Calculations on a (110) slab of fcc Cu (3.8 Å slab) with DFT (PBEsol) (remark: doubtful) yield an average DOS within approximately ±0.2 eV of the Fermi level of 0.362 states/eV per atom. Measurements on CaLiN (Pnma) find a = 8.471, b = 3.676, c = 5.537 Å (single crystal, single-crystal diffraction, on the paper's own axes). Calculations on orthorhombic CaLiN (Pnma) with r2SCAN meta-GGA yield an a-axis length of 8.478 angstrom, a unit-cell parameter b of 3.647 angstrom, a lattice parameter c of 5.522 angstrom, a theoretical density of 2.374 g/cm³, an average nearest-neighbor distance ⟨d_NN⟩ of 2.191 angstrom and a shortest interatomic distance d_min of 2.070 angstrom. Calculations on rhombohedral Al4C (R-3m) with DFT (PBE) yield a formation energy from the elements of 0.3 eV per atom. With r2SCAN+D3(BJ), we obtain for a sheet of 1T-HfS2 (P-3m1) (1 layer) a formation energy from the elements of -1.8 eV per atom. With DFT-LDA, we obtain for monoclinic Ge6S3Se5Sn2 (Pm) a formation energy from the elements of -0.3 eV per atom. With r2SCAN+rVV10, we obtain for a sheet of In3GaTe4 (Pm) (1 layer) a conduction-band effective mass of 0.21 m_e. With PBE+D3(BJ), we obtain for a freestanding sheet of rhombohedral BiSSbTe2 (R3m) (3-layer slab) (remark: doubtful) an ionisation energy of 4.0 eV. With MACE-MPA-0 (machine-learned potential), we obtain for monoclinic Al2GaTi3 (P2/m) an average volume per atom of 16 Å³ per atom. With r2SCAN meta-GGA, we obtain for a (11-20) slab of trigonal F3Lu (P-3m1) (7.7 Å slab) a computed lowest direct band-gap energy E_dir of 6.897 eV. Calculations on Au substituting for Ag in Ag (Fm-3m) (1 in 27) with DFT (PBEsol) (remark: doubtful) yield an average DOS within approximately ±0.4 eV of the Fermi level of 0.319 states/eV per atom. With PW91, we obtain for a (11-20) slab of rhombohedral AlGaP2 (R3m) (9.6 Å slab) (remark: doubtful: it includes the strain energy of another functional's geometry) an E_surf of 0.8 J/m2. With HSE06@PBE, we obtain for a (11-20) slab of trigonal Al2AsGaSb2 (P3m1) (4.3 Å slab) a computed E_g of 2.1 eV. Calculations on a (100) slab of tetragonal CdGa2PdSr (P4/nmm) (6.6 Å slab) with DFT (PBE) (remark: doubtful: it includes the strain energy of another functional's geometry) yield an E_surf of 0.8 J/m2. With DFT (PBEsol), we obtain for a neutral Ta-site vacancy (13-fold site) in tetragonal As4Ta5 (I4/m) (27 atoms/cell) an average outward movement of the atoms coordinating the defect site of -0.024 angstrom and a maximum host-atom displacement Δr_max of 0.135 angstrom. With DFT (PBEsol), we obtain for a substitutional As impurity at the Ge site (next to 3 Ag and 6 Sc) in hexagonal AgGeSc (P-62m) (1/9 substitution) an average DOS within approximately ±0.4 eV of the Fermi level of 0.282 states/eV per atom. Calculations on a neutral Cd-on-Zn antisite (site 2 of 4) in MgCdZn4O6 (Cm) (36-atom cell) with r2SCAN meta-GGA yield a computed max. energy gap near E_F of 1.150 eV and a computed HOMO-LUMO gap of 1.150 eV. With DFT (PBE), we obtain for a freestanding sheet of Mo2S3Se a computed E_g of 1.8 eV. Calculations on a neutral P vacancy in In4NPAs2 (R3m) (32-atom cell, from the pure elements) with DFT (PBEsol) yield an E_f of 1.8 eV. With PBE+D3(BJ), we obtain for a sheet of W2S3Se (Cm) (2 layers) an average nearest-neighbor distance ⟨d_NN⟩ of 2.428 angstrom, an out-of-plane distance between the outermost atoms of 9.473 angstrom and an average interlayer spacing of 6.162 angstrom. Calculations on a freestanding sheet of orthorhombic HfTe10Ti (Amm2) (1-layer-thick film) with PBE+D3(BJ) yield a formation energy from the elements of -0.3 eV per atom. Calculations on a slab model of the (100) surface of O2V (approx. thickness 9 Å, Se instead of the outermost O) with DFT (PBE) yield a net magnetization of 0.4 μB/atom. Calculations on orthorhombic Ge2O8TiZr (Immm) with MACE-MPA-0 (machine-learned potential) yield a modulus of rigidity (Hill average) of 101.9 GPa, a modulus of elasticity (Hill average) of 260.0 GPa and an energy of mixing ΔE_mix (reference states: TiGeO4 and ZrGeO4, both in space group Cmmm) of 7.586 meV per atom. Calculations on the (11-20) surface of Si3Ge2Sn (P3m1) (8.1 Å film, hydrogen-capped) with DFT (PBEsol) yield a film thickness t between the outermost non-hydrogen atom centers of 6.339 angstrom and a smallest separation between two non-hydrogen atoms of 2.357 angstrom. Measurements on BaMn2P2 (ThCr2Si2-type tetragonal, I4/mmm) find an ordered moment of 4.2 μB (powder, for Mn, neutron diffraction). Calculations on BaMn2P2 (I4/mmm) with revPBE yield an average DOS within approximately ±0.4 eV of the Fermi level of 0.673 states/eV per atom, an electron spin polarization in an energy window around E_F of -35.85 % and a largest single-site spin moment (m_max) of 1.515 μ_B. With AM05, we obtain for a freestanding sheet of Mo3S5Se (remark: doubtful) an electron affinity χ of 4.3 eV. Calculations on the (111) surface of Rh (Fm-3m) (6.5 Å film) with MEAM (force field) yield an E_surf of 2.6 J/m2. Calculations on a neutral Mg-site vacancy (site 2 of 2) in trigonal CdMg2O4Zn (P3m1) (32 atoms/cell) with DFT (PBEsol) yield a net spin magnetic moment per cell of 2 μ_B and a largest single-site spin moment (m_max) of 0.293 μ_B. With rev-vdW-DF2, we obtain for a sheet of BiCrS2Br2 (Pmm2) (1 layer) a net magnetization of 0.5 μB/atom. With AM05, we obtain for hexagonal Mo3N4Ti (P-6m2) (remark: doubtful: it includes the strain energy of another functional's geometry) a formation energy from the elements of -0.8 eV per atom. With DFT (PBEsol), we obtain for a neutral Al-on-P antisite (next to 1 Al and 3 In) in trigonal AlGaIn2P4 (P3m1) (32 atoms/cell) an average outward movement of the atoms coordinating the defect site of 0.103 angstrom and a maximum host-atom displacement Δr_max of 0.284 angstrom. With DFT (PBEsol), we obtain for a (11-20) slab of hexagonal AsAu2La2Sn (P-6m2) (4.7 Å slab) (remark: doubtful: it includes the strain energy of another functional's geometry) an E_surf of 1.1 J/m2. With MACE-MPA-0 (machine-learned potential), we obtain for a (110) slab of rutile GeO2 (P4_2/mnm) (12.5 Å slab) an E_surf of 0.9 J/m2.